Calculated properties

Compound & Space group & Case & Method & Result & observed \\
\hline
GaAl$_{2}$NAs$_{2}$ & I$\bar{4}$m2 & - & PET-OMAD-S (machine-learned potential) & elastic constant C$_{44}$ 60.16 GPa; isotropic Poisson ratio (VRH) 0.285; hardness (Vickers, empirical estimate) 6.890 GPa; aggregate compressional wave velocity V$_{P}$ 5.810 km s⁻¹; v$_{t}$ (polycrystal) 3.185 km s⁻¹; θ$_{D}$ from elastic constants 405.7 K & - \\
L21 YAu$_{2}$In & - & - & DFT (PBEsol) & elastic constant C$_{44}$ 39.52 GPa; isotropic Poisson ratio (VRH) 0.385; aggregate compressional wave velocity V$_{P}$ 3.413 km s⁻¹; v$_{t}$ (polycrystal) 1.476 km s⁻¹; θ$_{D}$ from elastic constants 181.8 K & - \\
PtCuAl$_{3}$ & P3m1 & - & PET-OMat-S (machine-learned potential) & elastic constant C$_{44}$ 58.23 GPa; isotropic Poisson ratio (VRH) 0.277; aggregate compressional wave velocity V$_{P}$ 5.385 km s⁻¹; v$_{t}$ (polycrystal) 2.991 km s⁻¹; θ$_{D}$ from elastic constants 395.8 K & - \\
ordered In$_{0.25}$Al$_{0.75}$P & P$\bar{4}$m2 & - & PET-OMAD-S (machine-learned potential) & elastic constant C$_{44}$ 48.43 GPa; isotropic Poisson ratio (VRH) 0.292; hardness (Vickers, empirical estimate) 5.659 GPa; aggregate compressional wave velocity V$_{P}$ 6.448 km s⁻¹; v$_{t}$ (polycrystal) 3.492 km s⁻¹; θ$_{D}$ from elastic constants 416.7 K & - \\
cubic cadmium sulfide & F$\bar{4}$3m & 2 GPa & DFT (PBE) & elastic constant C$_{44}$ 24.44 GPa; isotropic Poisson ratio (VRH) 0.381; aggregate compressional wave velocity V$_{P}$ 4.204 km s⁻¹; v$_{t}$ (polycrystal) 1.843 km s⁻¹; θ$_{D}$ from elastic constants 211.2 K & CdS (P63mc) at ambient pressure: Poisson's ratio = 0.364 (isotropic average of measured elastic constants), longitudinal speed of sound = 4.5 km/s (single crystal, 300 K, piezoelectrically active mode); CdS (hexagonal, class 6mm, P63mc) at ambient pressure: transverse speed of sound = 1800 m/s (piezoelectrically stiffened shear mode v4D); CdS (wurtzite, P63mc) at ambient pressure: Debye temperature = 219 K (0 K) \\
GaBPSb & P3m1 & - & PET-OMAD-S (machine-learned potential) & elastic constant C$_{44}$ 46.93 GPa; isotropic Poisson ratio (VRH) 0.232; hardness (Vickers, empirical estimate) 8.583 GPa; aggregate compressional wave velocity V$_{P}$ 5.637 km s⁻¹; v$_{t}$ (polycrystal) 3.330 km s⁻¹; θ$_{D}$ from elastic constants 412.4 K & - \\
TaMoN & R3m & - & PET-OMat-S (machine-learned potential) & elastic constant C$_{44}$ 66.61 GPa; isotropic Poisson ratio (VRH) 0.371; aggregate compressional wave velocity V$_{P}$ 5.278 km s⁻¹; v$_{t}$ (polycrystal) 2.393 km s⁻¹; θ$_{D}$ from elastic constants 343.3 K & - \\
akimotoite (magnesium metasilicate) & R$\bar{3}$ & - & DFT (PBEsol) & elastic constant C$_{44}$ 102.8 GPa; maximum zone-centre phonon frequency ω$_{max}$ of the modelled cell 776.0 cm-1; isotropic Poisson ratio (VRH) 0.242; aggregate compressional wave velocity V$_{P}$ 9.901 km s⁻¹; v$_{t}$ (polycrystal) 5.773 km s⁻¹; θ$_{D}$ from elastic constants 922.2 K & C44 = 106 GPa (ilmenite, single crystal), Poisson's ratio = 0.24 (akimotoite), longitudinal speed of sound = 10.11 km/s (ilmenite, 298 K, VRH aggregate from single-crystal moduli), transverse speed of sound = 5.89 km/s (akimotoite), Debye temperature = 943 K (ilmenite, from elastic constants, from room-temperature mean sound velocity) \\